Computed values

Compound & Space group & Case & lab value & Theory & Remark & Result \\
\hline
Si$_{4}$BC$_{4}$P & R3m & H$_\text{i}$ center & - & r²SCAN & - & H–host binding energy for a single guest atom -1.89 eV; relaxation volume Ω$_{rel}$ of an interstitial hydrogen atom 5.6 Å3; change in the cell's net magnetic moment due to a single hydrogen interstitial 1 μB \\
LiScO$_{2}$ & I4$_{1}$/amd & - & - & r²SCAN & - & volume per atom 10.1 A^3/atom \\
ordered W$_{0.8}$Mo$_{0.2}$C(11-2) surface & C2 & - & - & RPBE & on the W4Mo side of (11−2), nearest to W & RPBE energy barrier for dissociative chemisorption of N$_{2}$(g) 0.11 eV; RPBE energy barrier for N$_{2}$ dissociation from the molecularly adsorbed state 1.05 eV; RPBE transition-state energy for N$_{2}$ dissociation 0.00 eV; E$_{ads}$(dissociated N$_{2}$, adjacent fragments, RPBE) -1.52 eV \\
WC on 2.6 nm HfO2 and 0.5 nm SiO2, oxygen plane with 2 C & - & - & - & PBEsol rigid separation & - & work of separation per unit area 7.75 J/m2 \\
Y$_{2}$Tc & I4/mcm & - & - & PBE & - & formation enthalpy 0.01 eV atom⁻¹ \\
NbO$_{2}$F & Amm2 & - & - & r²SCAN+rVV10 & - & volume per atom 15.3 A^3/atom \\
GdCoGe(010) surface & Pnma & - & - & PET-MAD (on structures that it relaxed, not DFT) & - & E$_{a}$(NH$_{3}$(g) dissociative adsorption, MLIP//MLIP) 0.00 eV; activation energy for NH$_{3}$* dissociation (ML potential energies and geometries) 0.70 eV \\
20-µm-thick zinc-blende Ga$_{3}$InN$_{4}$ drift layer with a doping concentration of 5×10¹⁵ cm⁻³ & - & - & - & VASP (PBE) & - & BV 165 V; log10 of the tunneling current at the breakdown voltage -4.93 A/cm²; electron drift velocity at the onset of breakdown 1.89 10⁷ cm/s; hole ionization threshold 1.82 eV \\
BP, doped with 10^18 cm⁻³ Be and 10^16 cm⁻³ O, grown at 1100 °C with anion share 1 & - & - & - & VASP (PBEsol) & - & common logarithm of the number of holes per cubic centimeter 17.83; base-10 logarithm of the compensating charge per cubic centimeter 15.31 \\
La$_{2}$Fe & P4$_{2}$/mnm & - & - & PBE & - & formation enthalpy 0.14 eV atom⁻¹ \\
IrPtGe & Pnma & (010) surface & - & r²SCAN & - & γ$_{surf}$ 1.80 J/m2 \\
Cs$_{2}$ThCl$_{6}$ & Fm-3m & - & Cs2ThCl6 (P-3m1): volume 33.68 Å³/atom (diffraction) & r²SCAN+rVV10 & - & volume per atom 33.3 A^3/atom \\
Si with 4 Si atom(s) removed and 2 C atom(s) added (charge state −2, configuration 059291) & - & - & - & r²SCAN & - & net change in energy since the start -2.74 eV \\
Y$_{2}$NiIr & Fm-3m & - & - & r²SCAN & - & crystallographic density D$_{x}$ 9.09 g/cm³; decomposition energy (negative if stable) 39 meV/atom; energy of cohesion 5.64 eV atom⁻¹; DOS at E$_{F}$ 0.53 per eV per atom \\
ZnTe doped to 10^20.15 cm⁻³ with phosphorus, grown at 1000 °C in 10^−1 bar of hydrogen with the anion chemical potential a fraction 0.2 of the way from the anion-poor to the anion-rich limit, and subsequently annealed at 450 °C & - & - & - & VASP (PBEsol) & - & common logarithm of the number of holes per cubic centimeter 20.15; log₁₀ of the solubility C$_{sol}$ in cm⁻³ 20.35; thermodynamic supersaturation -0.120 eV \\
ordered Hf$_{0.5}$Ti$_{0.5}$N & I4$_{1}$/amd & anion: N & - & r²SCAN & - & energy change on hydrolysis to give NH$_{3}$ -2.08 eV per H₂O \\
La$_{3}$ThN$_{4}$ & R-3m & - & - & PBE & - & formation enthalpy -1.40 eV atom⁻¹ \\
Y$_{2}$Te$_{3}$ & Fddd & - & - & r²SCAN+rVV10 & - & magnetic moment per atom 0.00 μB per atom \\
MgGa$_{2}$Se$_{4}$ & I-4 & - & - & r²SCAN+rVV10 & - & crystallographic density D$_{x}$ 4.54 g/cm³; decomposition energy (negative if stable) -8 meV/atom; energy of cohesion 3.59 eV atom⁻¹ \\
TiN: the TiN(001) surface with 1 Hf, 1 N and 2 H added, structure fde39c & - & - & - & r²SCAN & - & net change in energy since the start -0.40 eV \\
−1%-strained AlN/GaN heterojunction with Sc on its 12 ML barrier and In incorporated in channel monolayer 4 & - & - & - & our DFT code (LDA) & planes in order from the GaN & two-dimensional carrier density n$_{2D}$ 44.7 10¹²/cm²; average Φ$_{B}$ 1.34 eV; smallest out-of-plane buckling of a nitride atomic layer 0.55 Å; electron gas depth 7.35 Å; subband energy separation 1.03 eV \\
NaLaTi$_{2}$O$_{6}$ & P2$_{1}$/m & compare: structure & - & LDA & - & V$_{LDA}$ 11.71 A^3/atom; LDA formation energy -3.344 eV atom⁻¹ \\
4H-SiC with aluminum and germanium doping concentrations of 10^20.1 and 10^19.8 cm^-3, respectively, grown at 2100 °C and anion share 1 & - & - & - & our DFT code (r²SCAN) & - & common logarithm of the number of holes per cubic centimeter 19.57; base-10 logarithm of the compensating charge per cubic centimeter 15.38; thermodynamic supersaturation -0.486 eV \\
LaPdSi$_{3}$(100) surface & I4mm & - & - & r²SCAN & - & γ$_{surf}$ 1.06 J/m2 \\